{"formula": "Ti2Ir2SiGe", "sg": "#187", "xc": "HSE06 hybrid DFT", "bulk modulus B [GPa]": 227}
{"formula": "Ta2Nb2MoP5", "sg": "P-6m2", "case": "neutral Ta interstitial, 30-atom cell", "xc": "r2SCAN meta-GGA", "maximum change in position of a host atom [angstrom]": 2.171}
{"formula": "Zr4NiGa", "sg": "I422", "case": "Zn substituting for Ni, 1 in 4", "xc": "r2SCAN meta-GGA", "energy of substitution [eV]": 0.23}
{"formula": "Pb2Sn2S2TeSe", "sg": "#12", "xc": "HSE06 hybrid DFT", "remark": "doubtful: it includes the strain energy of another functional's geometry", "excess enthalpy over a mechanical mixture of R-3m PbSnSSe and R-3m PbSnSTe [meV per atom]": 7.037}
{"formula": "Au3Ag6In2", "case": "(001) film, about 10 Å thick (on the ordered crystal's own axes)", "xc": "LDA (VWN)", "remark": "doubtful", "DOS within ~0.2 eV of EF [states/eV per atom]": 0.301}
{"formula": "cadmium mercury zinc telluride CdHgZn2Te4", "sg": "#82", "xc": "SCAN+rVV10", "electron effective mass m* [m_e]": 0.06}
{"formula": "barium ruthenium oxide Ba2Ru3O10", "sg": "#2", "case": "neutral O vacancy (site 2 of 4), 30 atoms per supercell, pure elements as reference", "xc": "HSE06 hybrid DFT", "remark": "doubtful: it includes the strain energy of another functional's geometry", "E_form [eV]": -0.22}
{"formula": "thorium telluride Th7Te12", "sg": "#174", "case": "neutral C interstitial, supercell size: 38 atoms, chemical potential limit: Te-rich", "xc": "PET-MAD-S 1.6 (machine-learned potential)", "E_form [eV]": -0.22}
{"formula": "RbK2Cl3", "sg": "Immm", "case": "(010) surface, 9.5 Å film", "xc": "r2SCAN meta-GGA", "valence band maximum below the vacuum level [eV]": 6.42}
{"formula": "magnesium vanadium oxide Mg5VO6", "sg": "#12", "case": "S at the O position (site 2 of 2), 1 out of 18", "xc": "r2SCAN meta-GGA", "total spin magnetic moment of the cell [μB]": 9, "maximum spin magnetic moment on a single atom [μB]": 2.387}
{"formula": "Ti5Si3", "sg": "P63/mcm", "case": "Co substituting for Si, 1 in 12", "xc": "SOGGA11", "remark": "doubtful", "energy of substitution [eV]": 1.55}
{"formula": "iridium bismuth phosphide IrBiP", "sg": "#14", "case": "(010) surface, 9.4 Å thick layer", "xc": "r2SCAN meta-GGA", "E_surf [J m⁻²]": 1.11}
{"formula": "Ru-Rh compound RuRh2", "sg": "#139", "case": "neutral Rh vacancy, supercell size: 27 atoms, chemical potential limit: Ru-rich", "xc": "MS-B86bl", "remark": "doubtful: it includes the strain energy of another functional's geometry", "E_form [eV]": 2.79}
{"formula": "Ca-Zn-In compound CaZnIn5", "sg": "#123", "case": "Hg at the Zn position, 1 out of 4", "xc": "r²SCAN+D3(BJ)", "DOS within ~0.4 eV of EF [states/eV per atom]": 0.380}
{"formula": "Nb-Ni compound Nb5Ni", "sg": "#65", "xc": "r²SCAN+rVV10", "volume per atom [Å3/atom]": 16.6, "experiment": "Nb5Ni (Fd-3m): volume 16.44 Å³/atom (diffraction)"}
{"formula": "magnesium scandium tin oxide MgSc2SnO6", "sg": "#164", "case": "(10-10) surface, 8.7 Å thick layer", "xc": "HSE06 hybrid DFT", "electron affinity χ [eV]": 3.43}
{"formula": "lanthanum palladium oxide La2Pd2O5", "sg": "#84", "case": "(101) surface, 8.5 Å thick layer", "xc": "LAK", "electron affinity χ [eV]": 3.68}
{"formula": "In8Al", "sg": "I4/mmm", "case": "(100) surface, 15.2 Å film", "xc": "r2SCAN meta-GGA", "mean nearest-neighbour distance [angstrom]": 3.144, "slab thickness between the outermost nuclei [angstrom]": 13.18, "shortest interatomic distance [angstrom]": 3.012}
{"formula": "In5Cl3I2", "sg": "C2/m", "case": "(010) surface, 7.2 Å film", "xc": "DFT (PBEsol)", "remark": "doubtful: the cell's symmetry or starting geometry may have kept it from a lower structure", "theoretical band gap [eV]": 1.03}
{"formula": "strontium palladium aluminum silicide Sr2Pd3AlSi4", "sg": "#21", "case": "Ag at the Pd position (5-fold site), 1 out of 9", "xc": "DFT (PBEsol)", "energy of substitution [eV]": 1.48}
{"formula": "scandium molybdenum oxide Sc2MoO6", "sg": "#136", "xc": "DFT (PBEsol)", "lowest q = 0 optical phonon frequency ν_opt (minus sign if imaginary) [1/cm]": 51.80}
{"formula": "SrP2", "sg": "P21/c", "case": "(001) surface, 8.9 Å film", "xc": "DFT-LDA", "remark": "doubtful: the cells may differ in a second way, such as a distortion that only some of them made, so their differences needn't come from the stated change", "electron affinity χ [eV]": 3.44}
{"formula": "TiTaWRu", "sg": "P4mm", "xc": "DFT (PBEsol)", "bulk modulus B [GPa]": 243}
{"formula": "Sr3PbCu2O6", "sg": "C2", "xc": "r2SCAN meta-GGA", "volume per atom [Å3/atom]": 14.6}
{"formula": "YRu2CP", "sg": "Cmcm", "xc": "HSE06 hybrid DFT", "remark": "doubtful: it includes the strain energy of another functional's geometry", "formation energy [eV per atom]": -0.85}
{"formula": "Zn-Ir-Sn compound ZnIr2Sn2", "sg": "#164", "case": "(10-10) surface, 11.3 Å thick layer", "xc": "r2SCAN meta-GGA", "DOS within ~0.2 eV of EF [states/eV per atom]": 0.428}
{"formula": "La-Pd-Ag compound LaPd5Ag2", "sg": "#139", "xc": "AM05", "remark": "doubtful: it includes the strain energy of another functional's geometry", "formation energy [eV per atom]": -0.37}
{"formula": "sodium palladium thallium fluoride NaPdTl2F6", "sg": "#139", "case": "(100) surface, 5.9 Å thick layer", "xc": "HSE06 hybrid DFT", "DOS within ~0.2 eV of EF [states/eV per atom]": 0.483}
{"formula": "Mg-Zr-Rh compound MgZrRh", "sg": "#129", "xc": "DFT-LDA", "DOS within ~0.4 eV of EF [states/eV per atom]": 0.624}
{"formula": "half-Heusler VCoGe", "case": "P at the Ge position, 1 out of 8", "xc": "r2SCAN meta-GGA", "total spin magnetic moment of the cell [μB]": 0.969, "maximum spin magnetic moment on a single atom [μB]": 0.987}
{"formula": "Pb4Cd2Se5Te(10-10) slab", "sg": "#164", "case": "3.7 Å thick layer", "xc": "LAK", "valence band maximum below the vacuum level [eV]": 5.03}
{"formula": "MgP4", "sg": "P-1", "case": "Te substituting for P (4-fold site), 1 in 24", "xc": "SG4", "energy of substitution [eV]": 0.97}